Calculated properties

According to r2SCAN meta-GGA, Sn2YLa (space group Amm2, #38) has an electron-phonon mass enhancement parameter λ of 0.439 and a 300 K electron mean free path of 5.004 nm. At the DFT (PBEsol) level, SnW2Ti (space group Ama2, #40) (remark: doubtful) shows an electron-phonon mass enhancement parameter λ of 0.247 and a 300 K electron mean free path of 6.042 nm. According to r2SCAN meta-GGA, WPt2 (space group Cmcm) has an electron-phonon mass enhancement parameter λ of 0.366 and a 300 K electron mean free path of 9.207 nm. According to DFT (PBEsol), Nb2WCN2 (space group Amm2, #38) (remark: doubtful) has an electron-phonon mass enhancement parameter λ of 0.099 and a 300 K electron mean free path of 21.41 nm. According to r2SCAN meta-GGA, WNb (space group Cmmm, #65) has an electron-phonon mass enhancement parameter λ of 0.299 and a 300 K electron mean free path of 14.09 nm. At the DFT (PBEsol) level, VTiGe2Si2 (space group C2, #5) shows an electron-phonon mass enhancement parameter λ of 0.194 and a 300 K electron mean free path of 13.32 nm. According to r2SCAN meta-GGA, ZrTa2N3 (space group Ima2, #46) has an electron-phonon mass enhancement parameter λ of 0.332 and a 300 K electron mean free path of 7.645 nm. According to r2SCAN meta-GGA, L12 SnNi3 (remark: doubtful) has an electron-phonon mass enhancement parameter λ of 0.101 and a 300 K electron mean free path of 16.17 nm. According to DFT (PBEsol), ZnNb2Ti3 (space group Cmmm, #65) (lattice fixed to that of Ti3Mo2Zn) (remark: doubtful) has an electron-phonon mass enhancement parameter λ of 1.271 and a 300 K electron mean free path of 1.391 nm. According to DFT (PBEsol), V2H (space group C222, #21) (lattice fixed to that of Ta2H) has an electron-phonon mass enhancement parameter λ of 0.745 and a 300 K electron mean free path of 2.081 nm. Experiment gives unstrained Pt (Fm-3m) an electron–phonon coupling constant of 0.6 (empirical, from tunnelling, Tc and specific heat). According to DFT (PBEsol), face-centered cubic Pt ((110) biaxial strain, ε = -0.5%) has an electron-phonon mass enhancement parameter λ of 0.524 and a 300 K electron mean free path of 6.061 nm. Experimentally, Sn3La (Pm-3m) has an electron–phonon coupling constant of 0.8 (by McMillan's formula, experimental value quoted from Toxen et al.). At the r2SCAN meta-GGA level, AuCu3-type Sn3La (remark: doubtful) shows an electron-phonon mass enhancement parameter λ of 1.188 and a 300 K electron mean free path of 3.913 nm. At the r2SCAN meta-GGA level, AlCa2Si (space group Amm2, #38) shows an electron-phonon mass enhancement parameter λ of 0.196 and a 300 K electron mean free path of 10.45 nm. At the r2SCAN meta-GGA level, V2ZrC (space group Cmcm, #63) (lattice fixed to that of NbV2C) shows an electron-phonon mass enhancement parameter λ of 0.370 and a 300 K electron mean free path of 4.969 nm. According to r2SCAN meta-GGA, CoNb2Si2 (space group Immm, #71) has an electron-phonon mass enhancement parameter λ of 0.354 and a 300 K electron mean free path of 4.898 nm. At the r2SCAN meta-GGA level, AlZnAgTi (space group F-43m, #216) shows an electron-phonon mass enhancement parameter λ of 0.461 and a 300 K electron mean free path of 3.867 nm. At the r2SCAN meta-GGA level, AlZrB4 (space group Pmma, #51) (2:2 superlattice) shows an electron-phonon mass enhancement parameter λ of 0.337 and a 300 K electron mean free path of 13.97 nm. According to r2SCAN meta-GGA, HfSc3N4 (space group Cmmm, #65) has an electron-phonon mass enhancement parameter λ of 0.268 and a 300 K electron mean free path of 17.16 nm. At the DFT (PBEsol) level, Ba2Sb (space group Fm-3m, #225) (remark: doubtful: two programs disagree under PBEsol) shows an electron-phonon mass enhancement parameter λ of 0.299. At the DFT (PBEsol) level, TaHf3N4 (space group Pmm2, #25) shows an electron-phonon mass enhancement parameter λ of 0.419 and a 300 K electron mean free path of 7.177 nm. At the r2SCAN meta-GGA level, AlCuPtIr (space group F-43m, #216) shows an electron-phonon mass enhancement parameter λ of 0.150 and a 300 K electron mean free path of 24.42 nm. According to r2SCAN meta-GGA, Ru2CaC2 (space group Fddd, #70) has an electron-phonon mass enhancement parameter λ of 0.231 and a 300 K electron mean free path of 11.15 nm. According to r2SCAN meta-GGA, CaAgGa2Si (space group Imm2) has an electron-phonon mass enhancement parameter λ of 0.361 and a 300 K electron mean free path of 12.74 nm. According to DFT (PBEsol), NbTaHfC3 (space group P3m1, #156) ((11-20) biaxial strain, ε = +2.4%) has an electron-phonon mass enhancement parameter λ of 0.666 and a 300 K electron mean free path of 4.775 nm.